Simulation summary

(001) Ru6ZrSc5 surface (Immm, no. 71), 6.7 Å thick layer
functional: DFT (r2SCAN)
mean nearest-neighbour distance: 2.723 Å
height difference between the highest and lowest nuclei in the film: 4.564 Å
minimum atomic pair distance r_min: 2.688 Å

IrFe7 (I4/mmm, no. 139)
functional: BEEF-vdW
remark: doubtful: it includes the strain energy of another functional's geometry
E_form: -0.04 eV per atom

ordered In0.5Ga0.5Se (Pmma, no. 51), freestanding sheet, 1L nanosheet
functional: HSE06+D3
mean nearest-neighbour distance: 2.513 Å
separation of the outermost nuclei along the surface normal: 5.256 Å
cell length a: 3.889 Å
lattice parameter b: 6.771 Å

silver chromium thiophosphate (P2/c, no. 13), freestanding sheet, 1L nanosheet
functional: hybrid DFT (HSE06)
remark: not the ground state
computed VBM–CBM gap: 2.29 eV
experimental value: bulk AgCrP2S6 (P2/c): optical gap 1.32 eV (300 K, absorption onset from transmission and reflection)

Zr3TiO8 (Cmmm), (100) surface, 10.1 Å film
functional: hybrid DFT (HSE06)
electron affinity (EA): 4.28 eV

barium bromide (P31m, no. 157)
functional: GW (G0W0 from r2SCAN)
computed largest Eg near the Fermi energy: 5.922 eV
computed energy gap between occupied and unoccupied states: 5.922 eV

ordered Cs0.75Rb0.25BaAs0.5Sb0.5 (I4mm, no. 107)
functional: PET-OMat-S (machine-learned potential)
frequency of the highest optical mode at Γ in the computed cell: 116.4 cm^-1

cadmium indium selenide (I4_1/amd, no. 141), Pb atom occupying an In lattice site, sublattice concentration 1/8
functional: mBEEF
computed energy gap between occupied and unoccupied states: 0.000 eV

SnTiSc2N (P4/mmm, no. 123)
functional: hybrid DFT (HSE06)
density of electronic states g(E) within roughly 0.4 eV on either side of the Fermi level: 0.643 states/eV per atom
GH: 71.76 GPa
VRH Young's modulus: 181.4 GPa
C11: 197.6 GPa
C12: 70.04 GPa
C13: 85.13 GPa

CdHg3ZnSe5 (Imm2), (100) surface, 8.5 Å film
functional: DFT (LDA)
remark: doubtful: it includes the strain energy of another functional's geometry
specific surface energy: 0.35 J/m²

FeWV2 (Fm-3m, no. 225), Mn atom occupying a vanadium lattice site, sublattice concentration 1/16
functional: DFT (r2SCAN)
remark: doubtful: the cells may be in different spin or electronic states, so their differences needn't come from the stated change
total magnetic moment per cell: 7.392 μB

BaTeI (Immm), (010) surface, 9.7 Å film
functional: DFT (r2SCAN)
electron affinity (EA): 3.44 eV

TaHfK2O6 (Fm-3m, no. 225), La atom occupying a K lattice site, sublattice concentration 1/8
functional: r2SCAN+D3(BJ)-ATM
substitution energy: -8.71 eV

IrMgP (P2_1/c, no. 14)
functional: r2SCAN+SOC
remark: doubtful: it includes the strain energy of another functional's geometry
E_form: -0.67 eV per atom

Cu3Au-type Mn3Ge
functional: DFT (PBEsol)
density of electronic states g(E) within roughly 0.4 eV on either side of the Fermi level: 1.183 states/eV per atom
spin polarization near the Fermi level: 48.82 %
maximum atom-resolved spin moment: 1.695 μB
experimental value: ordered moment 0.87 μB (powder, for Mn, saturation magnetisation per Mn)

RuLa3Te (C2/m, no. 12)
functional: DFT (PBEsol)
cell volume per atom: 28.6 A^3/atom

(001) NaAsS2 surface (C2/c, no. 15), 11.0 Å thick layer
functional: vdW-DF2
remark: doubtful: it includes the strain energy of another functional's geometry
specific surface energy: 0.18 J/m²

(10-10) InCu surface (P6/mmm, no. 191), 6.1 Å thick layer
functional: DFT (PBEsol)
specific surface energy: 1.04 J/m²

Sc3Se (Pnma, no. 62), neutral Se vacancy defect, Se-rich limit, 32-atom supercell
functional: DFT (PBEsol)
ΔEf: 4.34 eV

B11 AgTi, Y atom occupying a Ti lattice site, sublattice concentration 1/16
functional: MS1
density of electronic states g(E) within roughly 0.4 eV on either side of the Fermi level: 0.527 states/eV per atom

indium(I) sulfide (R-3m, no. 166), neutral In vacancy defect (3-fold site), In-rich limit, 24-atom supercell
functional: vdW-DF3-opt1
remark: doubtful: it includes the strain energy of another functional's geometry
ΔEf: 0.15 eV

Ga5Co6Ge (Cmmm, no. 65), neutral Co vacancy defect (next to 6 Co, 7 Ga and 1 Ge), 36-atom supercell, elemental reference states
functional: DFT (PBEsol)
ΔEf: 0.13 eV

Cd3HgTe4 (I-42m), Se substituting for Te, 1 in 16
functional: optPBE-vdW
remark: doubtful: it includes the strain energy of another functional's geometry
substitution energy: -0.22 eV

Rh3CuCo4Hf8 (I4/mmm, no. 139)
functional: DFT (PBEsol)
remark: doubtful: the cells may be in different spin or electronic states, so their differences needn't come from the stated change
density of electronic states g(E) within roughly 0.4 eV on either side of the Fermi level: 0.899 states/eV per atom